Computed values

## orthorhombic SrHN [#62], (110) face, 10.4 Å thick film
HSEsol results
calculated band-gap energy: 2.32 eV

## orthorhombic Ag₂SeO₄ (silver selenate) [#70], (001) face, 6.3 Å thick film
r2SCAN results
calculated band-gap energy: 1.57 eV

## Al₂Au₂Zr, (100)-oriented slab, ~8 Å thick, outermost Al replaced by In
HSE06 results
calculated band-gap energy: 0.00 eV

## tetragonal Cu₄Pt₅Mo [#123], (110) face, 7.8 Å thick film
HSE06 results
calculated band-gap energy: 0.00 eV

## BaIr2In5 [Immm], (010) surface, 11.8 Å film
HSE06 results
calculated band-gap energy: 0.00 eV

## ZnSbI [Cmcm], sheet, 2 layers
HSE06+D3 results
calculated band-gap energy: 1.32 eV

## Cu₂P, (111)-oriented slab, ~12 Å thick, outermost Cu replaced by Pd
HISS+SOC results
calculated band-gap energy: 0.00 eV

## monoclinic Hf₂S₃Te [#12]
HISS+SOC results
calculated band-gap energy: 0.66 eV

## NbMo2Se6 [Cm]
TM results
calculated band-gap energy: 0.00 eV

## tetragonal Cu₄NiPt₄ [#139], (001) face, 3.7 Å thick film
PBEsol+DMFT results
calculated band-gap energy: 0.00 eV

## orthorhombic AuSb [#62], (100) face, 12.3 Å thick film
PBEsol results
calculated band-gap energy: 0.00 eV

## triclinic Sn₂Au₃Sb₂ [#2]
r2SCAN results
calculated band-gap energy: 0.00 eV

## FeHgO [C2/m]
HSE06 results
calculated band-gap energy: 0.00 eV

## monoclinic In₅P₃As₂ [#5], (100) face, 14.1 Å thick film
EV93 results
calculated band-gap energy: 1.16 eV
lab value: In5P3As2 (alloy, F-43m): band gap 0.93 eV (film, 4 K, photoluminescence)

## tetragonal Si₃Ge₂Sn [#119], (100) face, 4.0 Å thick hydrogen-passivated film
HISS results
calculated band-gap energy: 2.37 eV

## orthorhombic Al₈Cu₃Co₃Ni₂ [#38]
PBEsol results
calculated band-gap energy: 0.00 eV

## Zr2NbAg, (110) film, about 7 Å thick
HSE06 results
calculated band-gap energy: 0.00 eV

## rhombohedral Co₆Ti₇ [#166]
PBEsol+SOC results
calculated band-gap energy: 0.00 eV

## orthorhombic GaS (gallium(II) sulfide) [#58], (001) face, 10.9 Å thick film
HSE06 results
calculated band-gap energy: 2.08 eV
lab value: bulk GaS (P63/mmc): band gap 2.4 eV (approximate)

## Ag2AlBSe4 [I-4]
HSE06 results
calculated band-gap energy: 2.44 eV

## tetragonal MnCu₂SiS₄ [#121], (100) face, 7.9 Å thick film
HISS results
calculated band-gap energy: 0.25 eV

## AgCd [Pm-3m], (110) surface, 9.4 Å film
r2SCAN results
calculated band-gap energy: 0.00 eV
lab value: bulk AgCd (Pm-3m): band gap 0 eV (metallic, no gap)

## monoclinic PtSSe [#8]
HISS results
calculated band-gap energy: 0.92 eV

## orthorhombic CrCoAs₂ [#31], (100) face, 3.5 Å thick film
HSE06 results
calculated band-gap energy: 0.00 eV

## tetragonal Al₂BP₂As [#119]
r²SCAN+D4+SOC results
calculated band-gap energy: 0.94 eV

## LaYSeS [R3m], (11-20) surface, 12.1 Å film
PBEsol results
calculated band-gap energy: 0.00 eV

## tetragonal CuNb₂ [#140]
r²SCAN+SOC results
calculated band-gap energy: 0.00 eV

## triclinic VCsSSe₂ [#2], (010) face, 6.6 Å thick film
PBEsol results
calculated band-gap energy: 0.22 eV

## Zr5Se4 [I4/m], (001) surface, 7.2 Å film
PBEsol results
calculated band-gap energy: 0.00 eV

## orthorhombic CoZr₄ [#72], (010) face, 12.6 Å thick film
LDA results
calculated band-gap energy: 0.00 eV

## orthorhombic Cu₂SiTe₃ [#43], (010) face, 6.2 Å thick film
HSE06 results
calculated band-gap energy: 0.00 eV

## spinel SnGe₂N₄
HSE06 results
calculated band-gap energy: 2.77 eV